DFT (PBE) run on InAgO in P4/mmm, #123 finished: N(E) within ~0.2 eV of EF = 0.168 states/eV per atom, average band velocity magnitude at EF = 6.945 10⁵ m/s
rVV10 run on InAlSeTe2 in R3m, on the lattice of InSbSeTe2 finished: N(E) within ~0.2 eV of EF = 0.293 states/eV per atom
PBE+D3(BJ) run on LaSbN2Cl2 in Pmm2, #25, on the lattice of LaSbN2Br2 (remark: doubtful: the average over energy may be far from the value at the Fermi level itself, and can even change the other way) finished: N(E) within ~0.2 eV of EF = 0.260 states/eV per atom
DFT-LDA run on BiCoO3 in P4mm, #99, at 6 GPa (remark: doubtful) finished: N(E) within ~0.2 eV of EF = 0.523 states/eV per atom
PBEsol+SOC run on breithauptite (NiSb) in P6_3/mmc, #194, +2% biaxial strain in the (0001) plane, other dimensions held finished: N(E) within ~0.2 eV of EF = 0.574 states/eV per atom, average band velocity magnitude at EF = 5.507 10⁵ m/s
DFT-LDA run on cubic perovskite SrFeO3 finished: N(E) within ~0.2 eV of EF = 0.240 states/eV per atom, DOS spin polarization near EF = -32.46 %, maximum local spin moment = 2.629 μB; vs expt.: ordered moment = 2.96 μB (cubic perovskite, single crystal, for Fe, 2 K, single-crystal neutron diffraction)
PW91 run on Ge7C in Amm2, #38 finished: N(E) within ~0.2 eV of EF = 0.141 states/eV per atom
revPBE run on Pt3PdGe2Si2 in Pm, +1.5% biaxial strain in the (010) plane, other dimensions held finished: N(E) within ~0.2 eV of EF = 0.278 states/eV per atom